| Formula | Symmetry | Theory | Result | experiment |
|---|---|---|---|---|
| CsKBiF6 | P-31c | r²SCAN | principal component of the electric field gradient at the fluorine site 11.3 ×10²¹ V/m²; F quadrupolar asymmetry parameter η$_{Q}$ 0.03 | - |
| La$_{2}$AgAl$_{5}$ | Cmcm, no. 63 | r²SCAN | ħω_p (intraband, unscreened) 2.67 eV; unscreened plasma energy (minimum over polarisation directions) 1.78 eV; lowest plasmon excitation energy 12.85 eV; plasmonic quality factor −ε$_{1}$/ε$_{2}$ at 633 nm 0.16; solar absorptance at zero transmittance 38 %; fraction of daylight transmitted by a 10-nm-thick film 19 % | - |
| Cd(PF$_{6}$)Cl | P1, no. 1 | r²SCAN+rVV10 | electron effective mass along a 0.31 m0; electron mass 18° off the ab-plane normal 0.88 m0; effective mass of electrons at an angle of 21° to the crystallographic b axis 0.98 m0 | - |
| Sc$_{2}$Ti$_{3}$Sn$_{4}$ | P2$_{1}$/c, no. 14 | r²SCAN | average Bader volume per Sc atom 12.9 Å3; average Bader volume per Ti atom 12.9 Å3; average Bader volume per Sn atom 31.4 Å3 | - |
| C$_{18}$H$_{14}$Cl$_{2}$OTi | P-1, no. 2 | r²SCAN+rVV10 | principal component of the electric field gradient at the titanium site -3.79 ×10²¹ V/m²; Ti quadrupolar asymmetry parameter η$_{Q}$ 0.51; abs(C$_{Q}$) for Ti 22.6 MHz; highest zero-field quadrupole resonance frequency of the Ti nuclei 4.71 MHz; principal component of the electric field gradient at the oxygen site 11.5 ×10²¹ V/m²; O quadrupolar asymmetry parameter η$_{Q}$ 0.42 | - |
| Ce3WO6Cl3 | P63/m | HSE | largest absolute integrated magnetization in any Ce atomic sphere 0.94 Bohr magnetons | - |
| La$_{5}$Ir$_{2}$Au | I4/mcm, no. 140 | r²SCAN | saturation magnetisation μ_0M_s 0.041 T; spin polarization at the Fermi level 13 % | - |
| Fe2MnSb | Fm-3m | r²SCAN | largest spin magnetic moment in an atom-centered sphere 3.43 Bohr magnetons | - |
| Ca2Pd4Sn3Sb | P-4m2 | r²SCAN | electronic DOS at the Fermi energy 0.42 per eV per atom | - |
| Ag$_{6}$Zn$_{6}$Bi | Immm, no. 71 | r²SCAN | imaginary part of the interband dielectric function at 3 eV 14; imaginary part of the interband dielectric function at 5 eV 3.3 | - |
| AgMn(IO3)4 | P-1 | r²SCAN+rVV10 shifted to the HSE06 gap | static refractive index n(0) 2.08; electronic dielectric constant 4.32; index of refraction at 589 nm 2.13; long-wavelength birefringence 0.112; birefringence Δn at 589 nm 0.122; Abbe's number 26 | - |
| K$_{2}$HoScS$_{4}$ | P2/m, no. 10 | r²SCAN | electron band mass 0.78 m0 | - |
| Zr$_{2}$Ni$_{2}$Ge | P4/mbm, no. 127 | r²SCAN | 4d-projected local density of states at the Fermi level per eV per zirconium atom 0.55; 3d-projected local density of states at the Fermi level per eV per nickel atom 0.27; 4s-projected local density of states at the Fermi level per eV per germanium atom 0.018; 4p-projected local density of states at the Fermi level per eV per germanium atom 0.23 | - |
| Sr$_{3}$Au$_{4}$In | Immm, no. 71 | r²SCAN | principal component of the electric field gradient at the indium site 15.8 ×10²¹ V/m²; In quadrupolar asymmetry parameter η$_{Q}$ 0.14; abs(C$_{Q}$) for In 294 MHz; highest zero-field quadrupole resonance frequency of the In nuclei 49.0 MHz | - |
| Na$_{2}$VO(P$_{2}$O$_{7}$) | P2$_{1}$/c, no. 14 | r²SCAN+U | volume 12.2 Å^3/atom | volume 12.26 Å³/atom (diffraction) |
| LaAc$_{5}$P$_{6}$ | C2/m, no. 12 | r²SCAN+rVV10 shifted to the HSE06 gap | static refractive index n(0) 3.66; electronic dielectric constant 13.4; index of refraction at 589 nm 3.02; long-wavelength birefringence 0.007; birefringence Δn at 589 nm 0.004; direct absorption onset at α = 1 μm⁻¹ 0.67 eV | - |